## ilmenite iron titanium trioxide
hybrid DFT (HSE06) results
largest spin moment on one atom: 3.682 μB
experimental value: ordered moment 4 μB (ilmenite, for Fe)

## AuCu3Zn4 (P4/mmm), Sn substituting for Zn, 1 in 16
WC results
density of states within about 0.4 eV of the Fermi level: 0.240 states/eV per atom

## TiNbMo6 (P4/mmm, no. 123), Mo_Nb[0] defect, periodic cell with 32 atoms
DFT-PBEsol results
density of states within about 0.4 eV of the Fermi level: 0.620 states/eV per atom

## Cu3AgCd2Ge2S2Te6 (P1, no. 1)
MACE-MPA-0 (machine-learned potential) results
formation energy: -0.24 eV/atom

## SiC (P3m1), Cu substituting for Si (site 5 of 5), 1 in 35
PBEsol+DMFT results
largest lasting moment of a d shell in the paramagnet: 0.033 μB
largest instantaneous moment of a d shell: 0.413 μB

## InGa3Se4 (P6_3mc, no. 186), Cd_Ga defect (site 3 of 3), 1-in-18 replacement
r²SCAN+D3(BJ) results
remark: doubtful
net spin moment of the cell: 0.125 μB
largest spin moment on one atom: 0.019 μB

## Sr2YS3 (P-3m1)
r²SCAN+D3(BJ) results
formation energy: -2.49 eV/atom

## Ta8Pt (Fmmm, no. 69)
DFT-PBEsol results
elastic Debye temperature: 263.8 K

## BeCd2Hg2S5 (P1, no. 1)
hybrid DFT (HSE06) results
energy of mixing from BeCd4S5 and BeHg4S5 in the I-4 structure: -0.234 meV/atom

## BaPd6Si4 (P-6m2, no. 187), V_Si[0] defect (9-fold site), periodic cell with 33 atoms
r²SCAN+D3(BJ)+SOC results
density of states within about 0.4 eV of the Fermi level: 0.369 states/eV per atom

## La2Pd4Sn3Ge (C222), Mg substituting for Sn (4-fold site), 1 in 9
BEEF-vdW results
density of states within about 0.4 eV of the Fermi level: 0.602 states/eV per atom

## Pt7Pd2 (P-31m, no. 162)
DFT-PBEsol results
density of states within about 0.2 eV of the Fermi level: 1.837 states/eV per atom
shear modulus (Hill average): 69.83 GPa
Young's modulus (Hill average): 192.9 GPa
elastic constant C11: 378.9 GPa
elastic constant C12: 228.7 GPa
elastic constant C13: 209.3 GPa

## LaNbMnGe2 (I-4m2, no. 119)
HSE12 results
magnetic moment: 0.60 μB/atom

## Zn7Se6Te (Imm2, no. 44), V_Se[0] defect (site 3 of 3), periodic cell with 28 atoms
DFT-PBEsol results
mean outward shift of the defect site's first shell of neighbours: -0.202 Å
largest shift of a host atom: 0.740 Å

## NaAlSe2 (C2/m, no. 12)
DFT (r2SCAN) results
calculated widest gap near the Fermi level: 3.259 eV
calculated gap between filled and empty levels: 3.259 eV

## HfTiSi (Pnma, no. 62)
DFT-PBEsol results
remark: without LO-TO splitting
highest zone-center phonon: 396 cm-1

## TiMo3W2PtAl (Pm)
DFT-PBEsol results
formation energy: -0.20 eV/atom

## Nb5Se4 (I4/m, no. 87), (101) face, film thickness 6.4 Å
hybrid DFT (HSE06) results
density of states within about 0.2 eV of the Fermi level: 0.330 states/eV per atom

## RuGeSi (P4/nmm), (001) surface, 21.5 Å film
vdW-DF2 results
density of states within about 0.2 eV of the Fermi level: 0.350 states/eV per atom

## Hf2In5 (P4/mbm, no. 127)
DFT (r2SCAN) results
lattice constant a: 10.32 Å
lattice constant c: 3.054 Å
density: 9.510 g/cm³
mean distance to the nearest neighbour: 3.047 Å
shortest distance between two atoms: 3.039 Å
experimental value: a = 10.247, c = 3.057 Å (single crystal, single-crystal X-ray diffraction)

## Hg6SSe5 (C2, no. 5), I_Se defect (site 2 of 3), 1-in-15 replacement
r²SCAN+D3(BJ) results
substitution energy: 0.64 eV

## GeO2 (germanium(IV) oxide) (C2/m, no. 12), (100) face, film thickness 13.7 Å
r²SCAN+rVV10 results
calculated smallest direct gap: 3.118 eV
experimental value: bulk GeO2 (rutile, P42/mnm): band gap 4.68 eV (10 K, optical absorption)

## Ca2Mg3Au2Ga (Cm, no. 8), (010) face, film thickness 10.9 Å
DFT (r2SCAN) results
work function: 3.31 eV

## BeCd3Te4 (I-42m, no. 121), (100) face, film thickness 15.7 Å
DFT (r2SCAN) results
surface energy: 0.73 J/m2

## Ta2Mo (I4/mmm), neutral Mo vacancy, 27-atom cell
rev-vdW-DF2 results
density of states within about 0.4 eV of the Fermi level: 0.897 states/eV per atom

## Cu6Zn5Ge (P2/m, no. 10), (001) face, film thickness 19.1 Å
hybrid DFT (HSE06) results
calculated band gap: 0.00 eV

## Zr2Zn3Ga3 (Pmmm, no. 47), V_Zn[0] defect (site 1 of 3), 32-atom supercell, referenced to the pure elements
r²SCAN+SOC results
remark: doubtful: it includes the strain energy of another functional's geometry
formation energy: 1.62 eV

## Ni3InBi (P-6m2, no. 187), (11-20) face, film thickness 6.4 Å
PET-OMat-S (machine-learned potential) results
surface energy: 0.80 J/m2

## Sn2Si2Ge3 (P1, no. 1), V_Si[0] defect (site 3 of 4), 42-atom supercell, referenced to the pure elements
MACE-MPA-0 (machine-learned potential) results
formation energy: 1.95 eV

## Mg4Au2Sn (R-3m, no. 166), Pb_Sn defect, 1-in-4 replacement
DFT-PBEsol results
substitution energy: 0.27 eV

## PbCdSe2 (P6_3mc, no. 186), (10-10) face, film thickness 3.7 Å
DFT (r2SCAN) results
ionization potential: 5.28 eV

## HfSn3O8 (P2, no. 3), Cu_i[0] defect, 24-atom supercell, referenced to the pure elements
DFT (r2SCAN) results
formation energy: 4.28 eV